DFT results

hafnium(IV) nitride (C2/m, #12) was studied in DFT-HSE06, where its computed minimum direct energy gap equals 1.93 eV and its computed band-gap energy (incl. SOC) equals 1.89 eV. When Hf3N4 (I-43d) is measured, the band gap is 2.05 eV (soft X-ray absorption and emission spectroscopy).
Within HSEsol, AuBi5Ba6Cl30 (P-1, #2) is found to have a computed minimum direct energy gap of 2.07 eV, a computed band-gap energy (incl. SOC) of 2.07 eV, a density of 3.84 g/cm³ and a formation energy with respect to competing phases of 54 meV/atom.
Na5Mo2O8(OH)·H2O (P21/m, #11) was studied in DFT-HSE06, where its computed minimum direct energy gap equals 5.36 eV, its computed band-gap energy (incl. SOC) equals 5.14 eV, its density equals 2.79 g/cm³ and its formation energy with respect to competing phases equals 23 meV/atom.
Within r2SCAN+rVV10, Cu2Ca3O4Cl2 (I4/mmm, #139) is found to have a computed minimum direct energy gap of 1.30 eV.
Ga3MgLiSiTe2Se6 (P1, #1) was studied in DFT-HSE06, where its computed minimum direct energy gap equals 2.84 eV and its computed band-gap energy (incl. SOC) equals 2.71 eV.
InGd3S6 (Pnnm, #58) was studied in DFT-HSE06, where its computed minimum direct energy gap equals 1.83 eV.
ZnSi2N2 (Pbca, #61) was studied in DFT-HSE06, where its computed minimum direct energy gap equals 1.28 eV.
cadmium hydroxychloride (P63mc, #186) was studied in DFT-HSE06, where its computed minimum direct energy gap equals 4.06 eV and its computed band-gap energy (incl. SOC) equals 4.04 eV.
Mg4TiMo3O12 (Cm) was studied in DFT-r2SCAN, where its computed minimum direct energy gap equals 1.44 eV.
Within DFT-HSE06, irarsite (IrAsS) (P213, #198) is found to have a computed minimum direct energy gap of 2.93 eV, a density of 10.28 g/cm³ and a formation energy with respect to competing phases of 6 meV/atom. Measurements on IrAsS (pyrite type, Pa-3) find a density of 10.23 g/cm³ (298 K, X-ray density).
Ca20Si8O42C3 (P1, #1) was studied in DFT-HSE06, where its computed minimum direct energy gap equals 4.78 eV.
Within DFT-HSE06, Zn3Se4H2 (Fdd2, #43) is found to have a computed minimum direct energy gap of 3.02 eV and a computed band-gap energy (incl. SOC) of 2.95 eV.
As2TeSe2 (C2/m, #12) was studied in DFT-HSE06, where its computed minimum direct energy gap equals 1.14 eV.
Within r2SCAN+rVV10, In2ZnGeN4 (P-42m, #111) is found to have a computed minimum direct energy gap of 0.72 eV.
Within DFT-HSE06, TiPtS4 (P-3m1, #164) is found to have a computed minimum direct energy gap of 1.09 eV and a computed band-gap energy (incl. SOC) of 0.82 eV.
Within DFT-HSE06, La2PtO4 (I4/mmm) is found to have a computed minimum direct energy gap of 2.29 eV.
AuTmS2 (R-3m, #166) was studied in DFT-HSE06 (remark: 4f levels left out), where its computed minimum direct energy gap equals 3.56 eV.
Within DFT-HSE06, Rb2CuTaTe4 (Fddd) is found to have a computed minimum direct energy gap of 1.87 eV and a computed band-gap energy (incl. SOC) of 1.50 eV.
TiAlLaBaO6 (P42/mmc, #131) was studied in DFT-HSE06, where its computed minimum direct energy gap equals 4.40 eV and its computed band-gap energy (incl. SOC) equals 4.39 eV.
TlCuS (Pnma) was studied in r2SCAN+rVV10, where its computed minimum direct energy gap equals 0.49 eV.
Within DFT-HSE06, orthorhombic dicalcium silicide is found to have a computed minimum direct energy gap of 0.71 eV. Experiment gives Ca2Si (Pnma) a band gap of 0.9 eV (298 K, from conductivity slope or optical absorption edge, not stated which).
Sn2In2O7 (Fd-3m, #227) was studied in DFT-HSE06, where its computed minimum direct energy gap equals 1.98 eV and its computed band-gap energy (incl. SOC) equals 1.96 eV.
HfSrF6 (Fm-3m, #225) was studied in DFT-HSE06, where its computed minimum direct energy gap equals 9.28 eV.
stannite SnCdCu2Te4 was studied in DFT-HSE06, where its computed minimum direct energy gap equals 0.69 eV and its computed band-gap energy (incl. SOC) equals 0.45 eV.
BaHfGe3O9 (P-6c2) was studied in DFT-HSE06, where its computed minimum direct energy gap equals 5.61 eV and its computed band-gap energy (incl. SOC) equals 5.49 eV.
Within r2SCAN+rVV10, ThY2CaTe6 (P-31m, #162) is found to have a computed minimum direct energy gap of 1.97 eV.
SnLa6Ge2S14 (P3, #143) was studied in DFT-HSE06, where its computed minimum direct energy gap equals 1.71 eV and its computed band-gap energy (incl. SOC) equals 1.46 eV.
Within DFT-HSE06, bismuth oxyiodate (Pca21, #29) is found to have a computed minimum direct energy gap of 3.87 eV and a computed band-gap energy (incl. SOC) of 3.34 eV. In the lab, it shows an optical gap of 3.13 eV (orthorhombic, powder, 298 K, indirect, UV-vis diffuse reflectance).
Within DFT-HSE06, LaTeF (P63/mmc, #194) is found to have a computed minimum direct energy gap of 1.62 eV and a computed band-gap energy (incl. SOC) of 1.32 eV.
Within DFT-HSE06, Zr4TeSe7 (P3m1, #156) is found to have a computed minimum direct energy gap of 0.85 eV and a computed band-gap energy (incl. SOC) of 0.48 eV.
Within DFT-HSE06, Zr2O2SeS (P21) is found to have a computed minimum direct energy gap of 3.80 eV.
Within DFT-HSE06, Pd3BaS (Pm-3m, #221) is found to have a computed minimum direct energy gap of 0.65 eV and a computed band-gap energy (incl. SOC) of 0.15 eV.